Simulation summary

Formula	Space group	Case	measured	Functional	Volume per atom [Å3/atom]
CdGeAs2	No. 39	+1.6% isotropic strain within the (100) plane	-	GGA-PBEsol	25.7
PbSnAg5O6	No. 149	-1.5% [11-20] uniaxial strain	-	MACE-MPA-0 (machine-learned potential)	15.1
ZrGeSi4N8	No. 6	+1% [001] uniaxial strain	-	GFN1-xTB (tight binding)	12.0
GaAl3N4	P-43m	at 16 GPa	-	DFT-LDA	9.8
IrV3Sr2	No. 194	-	-	GGA-PBE	23.6
M'-TaDyO4	-	-1% isotropic strain within the (010) plane	unstrained TaDyO4 (P2/c): volume 12.36 Å³/atom (diffraction)	PET-OMat-S (machine-learned potential)	12.4
SnCuInAg	No. 6	+2.4% isotropic strain within the (001) plane	-	GGA-PBEsol	19.4
PbMnS2	No. 12	-	-	GGA-PBE	21.7
LiPtF6	R-3	+0.75% biaxial strain in the (0001) plane	-	GGA-PBEsol	12.4
Ag2GeS3	No. 36	-	volume 22.06 Å³/atom (diffraction)	r²SCAN	22.3
SiO2	No. 20	+1% isotropic strain within the (001) plane	unstrained SiO2 (C2221): volume 15.08 Å³/atom (diffraction)	BKS (force field)	15.1
Ti2ZrN3	No. 71	-1% [010] uniaxial strain	-	GGA-PBE	10.5
GaAlSb2	P3m1	-	-	GGA-PBEsol	28.9
Ga8AuSb	No. 21	-	-	GGA-PBE	20.6
tetragonal InAgS2	-	-	volume 24.16 Å³/atom (diffraction)	r²SCAN	24.6
Au2Zr	No. 139	-	-	SevenNet-l3i5 (machine-learned potential)	19.3
W3Ta	No. 40	-	-	EAM (force field)	17.1
BaPbO2S	P4/mmm	at 10 GPa	-	r²SCAN	18.3
SrNa4Se2F2	No. 123	-	-	PBE+D3(BJ)	27.0
Zn2CdP2	No. 111	10 GPa	-	PET-OMat-S (machine-learned potential)	18.3
CrLaGe3	No. 194	+3% isotropic strain within the (10-10) plane	unstrained CrLaGe3 (P63/mmc): volume 19.20 Å³/atom (295 K, diffraction)	GGA-PBEsol	19.2
InGaS2	P63mc	+3% biaxial strain in the (0001) plane	-	PBE+D3(BJ)	24.8
ordered Zr0.25Ti0.75N	No. 166	-0.8% isotropic strain within the (0001) plane	-	MACE-MPA-0 (machine-learned potential)	10.1
D022 Ni3Ta	No. 139	-	volume 12.26 Å³/atom (diffraction)	PET-OMAD-S (machine-learned potential)	11.9
Ti2Zr2Si3Ge	No. 6	-	-	GGA-PBEsol	16.2
Co2Tm3Si3	No. 63	-	-	GGA-PBE	17.5
NiMnCo	No. 156	-	-	SevenNet-0 (machine-learned potential)	10.8
ordered Hf0.5Zr0.5N	No. 123	-	-	BLYP	12.4
Ni2Ta4C	No. 227	-	-	GGA-PBE	14.2
PbCd2SeTe2	Imm2	-	-	PET-OMAD-S (machine-learned potential)	35.6
NiPt2IrSi4	No. 6	-	-	PET-OMat-S (machine-learned potential)	14.4
NiRuGdSi2	No. 119	+2.25% [001] uniaxial strain	-	GGA-PBE	16.2